tiemannite (mercury(II) selenide), +1.5% biaxial (001) strain at constant perpendicular cell length by Stillinger-Weber (force field) (remark: without LO-TO splitting) => highest phonon wavenumber at q = 0 (without LO–TO splitting) 211 cm-1 [lab value: unstrained HgSe (F-43m): highest zone-centre phonon = 133 cm⁻¹ (90 K, Raman scattering)]
SnAu4Ag [P-6m2] by PET-OMat-S (machine-learned potential) (remark: without LO-TO splitting) => highest phonon wavenumber at q = 0 (without LO–TO splitting) 132 cm-1
ZnCdSeTe [R3m] by Stillinger-Weber (force field) (remark: without LO-TO splitting) => highest phonon wavenumber at q = 0 (without LO–TO splitting) 297 cm-1
copper zinc tin selenide (Cu2ZnSnSe4) [I-42m] by WC (remark: without LO-TO splitting) => highest phonon wavenumber at q = 0 (without LO–TO splitting) 227 cm-1 [lab value: Cu2ZnSnSe4 (I-4): highest zone-centre phonon = 236 cm⁻¹ (powder, Raman)]
elemental phosphorus (P), 2D form by PBE (remark: without LO-TO splitting) => highest phonon wavenumber at q = 0 (without LO–TO splitting) 460 cm-1
GaYN2 [P-4m2] by PBE (remark: without LO-TO splitting) => highest phonon wavenumber at q = 0 (without LO–TO splitting) 583 cm-1
Al7Cd [P4/mmm] by PBEsol (remark: without LO-TO splitting) => highest phonon wavenumber at q = 0 (without LO–TO splitting) 304 cm-1
wurtzite zinc monoselenide [P63mc], (0001)-plane biaxial strain: -2% by PBE (remark: without LO-TO splitting) => highest phonon wavenumber at q = 0 (without LO–TO splitting) 209 cm-1 [lab value: unstrained ZnSe (zinc blende, F-43m): highest zone-centre phonon = 205 cm⁻¹ (powder, 300 K, Raman scattering)]
CdGeTi2O6 [R3], constrained to the MgGeTi2O6 lattice by PBE (remark: without LO-TO splitting) => highest phonon wavenumber at q = 0 (without LO–TO splitting) 667 cm-1
Al3LuO6 [R3], constrained to the GaAl3O6 lattice by PBE (remark: without LO-TO splitting) => highest phonon wavenumber at q = 0 (without LO–TO splitting) 800 cm-1
fluorite-type strontium difluoride by PET-OMat-S (machine-learned potential) (remark: without LO-TO splitting) => highest phonon wavenumber at q = 0 (without LO–TO splitting) 271 cm-1 [lab value: highest zone-centre phonon = 383 cm⁻¹ (fluorite, 300 K)]
ordered In0.5Al0.5Sb [P-4m2], uniaxial [001] strain of +2.4%, laterally clamped by r2SCAN (remark: without LO-TO splitting) => highest phonon wavenumber at q = 0 (without LO–TO splitting) 306 cm-1
NiCo2Si6 [I4/mmm], uniaxial [100] strain of +2%, laterally clamped by PBE (remark: without LO-TO splitting) => highest phonon wavenumber at q = 0 (without LO–TO splitting) 390 cm-1
Al2Ga4P3Sb3 [Pmm2] by MACE-MPA-0+D3(BJ) (machine-learned potential) (remark: without LO-TO splitting) => highest phonon wavenumber at q = 0 (without LO–TO splitting) 407 cm-1
AlBaSiH [P3m1] by LDA (remark: without LO-TO splitting) => highest phonon wavenumber at q = 0 (without LO–TO splitting) 1243 cm-1
AgNa2I3 [P-3m1], (0001)-plane biaxial strain: -0.8% by PBEsol (remark: without LO-TO splitting) => highest phonon wavenumber at q = 0 (without LO–TO splitting) 183 cm-1